K2NaYI6 [R3] by PET-MAD-S 1.6 (machine-learned potential) => bulk modulus K 13 GPa
As1 Ba2 P1 S6 [R3] by rVV10 => calculated density 3.551 g/cc, average nearest-neighbor distance ⟨dNN⟩ 2.343 Å, a 6.846 Å, cell length c 19.80 Å, mean Ba-site bond distance (CN = 6) 3.395 Å
Cs1 F6 Fe1 [R-3m] by WC => largest atomic spin magnetic moment 2.348 μ_B
Rb2KInBr4 [P2/m], +2% uniaxial strain along [001] by WC => calculated bandgap 3.06 eV
Cu3Au-type Pd3Sn, -0.75% biaxial strain in the (111) plane by r2SCAN => frequency of the lowest Γ-point optical mode (negative values denote imaginary frequencies) 104.8 cm-1
Ba2 O6 Se1 Sr1 [Fm-3m] by evGW0@PBEsol => calculated bandgap 5.12 eV
TaTiN2 [Cmc21] by LDA => V/N 9.9 A^3/atom
D03-ordered triiron aluminide, +2.4% biaxial strain in the (111) plane by r2SCAN => V/N 12.5 A^3/atom
Mg3Ca [Pm-3m] by HSEsol => calculated bandgap 0.00 eV
H2 Hg2 O3 [P-3m1] by r2SCAN+D3(BJ) => electronic density of states near the Fermi level (within about 0.2 eV) 0.216 states/eV per atom
Be2ScWS3O3 [P1] by PET-OMAD-S (machine-learned potential) => bulk modulus K 118 GPa
Hf3 Nb2 Sc1 [P-62m] by PBEsol+SOC => electronic density of states near the Fermi level (within about 0.2 eV) 1.249 states/eV per atom
As1 Bi1 Nb1 Ta1 [Pmm2] by PBEsol => bulk modulus K 148 GPa
orpiment (As2S3) [P21/c] by HISS => calculated smallest direct gap 3.335 eV; vs experiment: As2S3 (phase not stated): smallest direct gap 2.9 eV (single crystal, optical absorption and reflectivity)
Pt3 V1 Zn2 [P4/mmm] by HSEsol => calculated bandgap 0.00 eV
Lu1 O8 Si2 Ta1 [I-4m2] by PBEsol => effective mass of electrons 1.80 m₀
CaTi2O4-type magnesium aluminum oxide, +0.5% uniaxial strain along [001] by TM => V/N 8.6 A^3/atom; vs experiment: unstrained MgAl2O4 (Fd-3m): volume 9.42 Å³/atom (diffraction)
SnGe2SiO8 [C2/m] by PBEsol => direction-averaged hole mass mh (harmonic mean) 1.358 m₀, Hill-averaged shear modulus GH 132.0 GPa, Young's modulus E in the Hill approximation 332.3 GPa, ν (Hill average) 0.258, polycrystalline P-wave velocity 8.199 km/s
rock-salt GaAs [Fm-3m] by HSE06 => electronic density of states near the Fermi level (within about 0.2 eV) 0.448 states/eV per atom, Fermi-surface average of vF 11.23 10⁵ m/s
Hg3 Mg2 S4 Se1 [R3m] by PET-OMAD-S (machine-learned potential) (remark: without LO-TO splitting) => top zone-centre optical mode 352 cm-1
TiAuGa [F-43m] by HSE06 => V/N 18.4 A^3/atom
Bi1 O6 Sc1 Sr2 [R-3] by optPBE-vdW (remark: without LO-TO splitting) => top zone-centre optical mode 663 cm-1
Ga1 In1 Se6 Zn3 [R3m] by HSE06+D3(BJ) => calculated bandgap 0.46 eV
ordered Mg0.5Zn0.5O [P4/nmm], -1.5% uniaxial strain along [100] by r2SCAN => strain energy 1.878 meV atom⁻¹, uniaxial stress (+ tensile, − compressive) -4.149 GPa
Pb2AlNbO6 [P4/mmm] by r2SCAN => direction-averaged hole mass mh (harmonic mean) 0.483 m₀
Mg2 O4 Pt1 [Cmmm] by PBEsol => V/N 11.1 A^3/atom
Sc1 Sn2 Y1 [Amm2] by LDA => electronic density of states near the Fermi level (within about 0.2 eV) 0.576 states/eV per atom, Fermi-surface average of vF 4.286 10⁵ m/s
Hf1 S5 Se1 Ta2 [P3m1] by rVV10 => enthalpy of formation -1.23 eV/atom
As2 Cu1 La1 [R-3m] by r2SCAN => V/N 21.1 A^3/atom
Fe1 S1 Se1 [Pmn21], +1.5% shear strain between [010] and [001] by revTPSS => strain energy 1.389 meV atom⁻¹, stress in shear 2.008 GPa
Ca2 Hf3 O8 [C2/m], +1.5% shear strain between [100] and [010] by MACE-MPA-0 (machine-learned potential) => strain energy 0.308 meV atom⁻¹, stress in shear 0.458 GPa
Ge3 Si4 [R-3m] by PBEsol => enthalpy of formation 0.01 eV/atom